DFT results

According to r2SCAN with HSE06 band edges, Te on Sb's site in AgNiSbS3 (P212121) has an Ec − ε(-/0) of 0.61 eV.
At the r2SCAN meta-GGA level, MnAlCr2Se6 (R3) shows an rms vibrational amplitude of selenium in the c direction at 298 K of 0.093 Å and a u_rms,⊥c(Se, 298 K) of 0.086 Å.
At the r2SCAN + SOC level, Mn2FeRh3 (P4/mmm) shows a manganese orbital moment m_orb for S ∥ c of 0.019 μ_B, an iron orbital moment m_orb for S ∥ c of 0.060 μ_B, a Mn orbital moment for magnetization along the a axis of 0.018 μ_B and a Fe orbital moment for magnetization along the a axis of 0.058 μ_B.
At the r2SCAN meta-GGA level, Au-197 Moessbauer spectrometry of Au6In2Ga (P-3m1) shows a Mössbauer quadrupole splitting of gold of 3.05 mm/s, a principal EFG component Vzz at the Au site of 27.2 ×10²¹ V/m² and an asymmetry parameter of the electric field gradient at Au of 0.59.
At the r2SCAN meta-GGA level, Th2Co2Au (Cmmm) shows a principal EFG component Vzz at the Au site of -42.5 ×10²¹ V/m², an asymmetry parameter of the electric field gradient at Au of 0.07, an absolute value of the nuclear quadrupole coupling constant of gold of 562 MHz and a highest nuclear quadrupole resonance frequency of gold of 281 MHz.
At the r2SCAN meta-GGA level, MnPt4 (I4/m) shows a principal EFG component Vzz at the Pt site of -3.14 ×10²¹ V/m² and an asymmetry parameter of the electric field gradient at Pt of 0.20.
At the r2SCAN meta-GGA level, Ba2AuZn3In4 (P-4m2) shows an absolute value of the nuclear quadrupole coupling constant of gold of 17.3 MHz and a highest nuclear quadrupole resonance frequency of gold of 8.64 MHz.
According to r2SCAN meta-GGA, Zr6BCl14 (Cmce) has an effective mass of electrons along the crystallographic a axis of 37 m_0 and a me*[001] of 39 m_0.
According to r2SCAN meta-GGA, the 193Ir Mössbauer spectrum of TaNi2Ir (Amm2) has a Mössbauer quadrupole splitting of iridium of 2.68 mm/s, a principal EFG component Vzz at the Ir site of 17.3 ×10²¹ V/m² and an asymmetry parameter of the electric field gradient at Ir of 0.09.
At the r2SCAN with HSE06 band edges level, Nb on Zr's site in Sr6ZrO8 (Fm-3m) (in the growth that favours it most) (remark: further charges may be stable) shows a midgap formation energy of -1.27 eV.
According to r2SCAN + SOC, V2SeS3 (Pm) has a MCA constant of 0.26 MJ/m³, a magnetic anisotropy energy (MAE) of 0.089 meV per magnetic atom, a μ₀H_a of 3.0 T, a dimensionless magnetic hardness (κ) of 2.62 and an upper bound on (BH)_max of 9 kJ/m³.
At the r2SCAN meta-GGA level, Li2CN2 (I4/mmm) (temperature: 300 K) shows a frequency at which the normalised accumulated lattice thermal conductivity reaches 50% of 102 1/cm and a frequency at which the normalised accumulated lattice thermal conductivity reaches 90% of 253 1/cm.
At the r2SCAN meta-GGA level, RhPd4Pt4 (I4/mmm) shows a principal EFG component Vzz at the Pt site of 1.35 ×10²¹ V/m² and an asymmetry parameter of the electric field gradient at Pt of 0.70.
According to r2SCAN+D3, alpha-Li2IrO3 (C2/m) has a site-resolved spin magnetic moment of Ir of 0.00 μ_B. As measured, it has an ordered moment of 0.4 μB (for Ir, 5.9 K, neutron powder diffraction).
According to r2SCAN meta-GGA, V4MnIr5 (P4/mmm) has a volume per atom of 13.8 Å³ per atom.
At the r2SCAN with HSE06 band edges level, Pm on Cd's site in MgCdO2 (R3m) (in the growth that favours it most) (remark: further charges may be stable) shows a defect formation energy of the 0 charge state for EF at the valence band edge of 0.77 eV.
At the r2SCAN meta-GGA level, LiIrPt2 (Cmmm) shows a principal EFG component Vzz at the Ir site of 5.43 ×10²¹ V/m² and an asymmetry parameter of the electric field gradient at Ir of 0.44.
According to r2SCAN + SOC, Fe2Sb3As (Pm) has a MCA constant of 0.36 MJ/m³ and a magnetic anisotropy energy (MAE) of 0.13 meV per magnetic atom.
According to r2SCAN meta-GGA, Sc3MgN (Pm) has an average partial charge on magnesium by Bader partitioning of -0.19 e and an average partial charge on nitrogen by Bader partitioning of -2.07 e.
At the HSE06 + SOC level, electron transport in Ca4BiSbS (I4mm) shows a peak τ-scaled power factor σS²/τ at 300 K of 7.9 ×10¹⁰ W/(m K² s), a peak τ-scaled power factor σS²/τ at 600 K of 23 ×10¹⁰ W/(m K² s) and a peak τ-scaled power factor σS²/τ at 900 K of 40 ×10¹⁰ W/(m K² s).
According to r2SCAN meta-GGA, Ir-193 Moessbauer spectrometry of LaNi3Ir2 (Cmmm) has a Mössbauer quadrupole splitting of iridium of -3.63 mm/s, a principal EFG component Vzz at the Ir site of -22.8 ×10²¹ V/m² and an asymmetry parameter of the electric field gradient at Ir of 0.44.
At the r2SCAN + SOC level, WFeAl (I4mm) shows an orbital magnetic moment of tungsten with spins along [1 −1 0] of 0.016 μ_B.
According to HSE06 + SOC, holes in MgOs3B4 (Cmcm) has a S (300 K, doping 1e+18 cm⁻³) of 0 μV/K, a S (300 K, doping 1e+19 cm⁻³) of 0 μV/K, a S (300 K, doping 1e+20 cm⁻³) of 0 μV/K and a S (300 K, doping 1e+21 cm⁻³) of -4 μV/K.
According to r2SCAN + SOC, La2MnSi (Amm2) has a Mn orbital moment for magnetization along the a axis of -0.008 μ_B and a Mn orbital moment for magnetization along the b axis of -0.009 μ_B.
At the r2SCAN+rVV10 with HSE06 band edges level, a GeI2/BiClTe van der Waals heterostructure shows a CBO (GeI2 relative to BiClTe) of 0.936 eV.
According to r2SCAN meta-GGA, TaIr3 (P6_3/mmc) has an absolute value of the nuclear quadrupole coupling constant of iridium of 233 MHz and a highest nuclear quadrupole resonance frequency of iridium of 121 MHz.
According to r2SCAN meta-GGA, CuGaSe2 (P3m1) has a F_vib(200 K) of -1 meV atom⁻¹.
At the r2SCAN+rVV10 level, Ag3(CO3)2 (P-1) shows a conduction-band effective mass along the [110] axis of 4.6 m_0 and an electron effective mass at 3° from the normal to the ab plane of 24 m_0.
According to r2SCAN meta-GGA, MgCo2S4 (Fd-3m) has an electron-polaron mass m_pol of 0.84 m_0 and a hole-polaron mass m_pol of 2.7 m_0.
According to r2SCAN meta-GGA, amorphous Al0.9Ti0.1O1.55 on monolayer WS2 (remark: a learned potential made the glass; this method failed its lab check) has a density ρ of the insulating film of 2.996 g/cm^3 and an electronic dielectric constant of the gate insulator of 2.856.
According to r2SCAN meta-GGA, PdCu5Al2 (Pbam) has a lowest plasmon energy ħω_pl of 16.65 eV and a hyperbolic window width of 0.00 eV.
According to r2SCAN meta-GGA, FeSi-type RuSi (P213) has a per-axis rms displacement of Ru atoms from equilibrium at 298 K of 0.053 Å and a per-axis rms displacement of Si atoms from equilibrium at 298 K of 0.065 Å.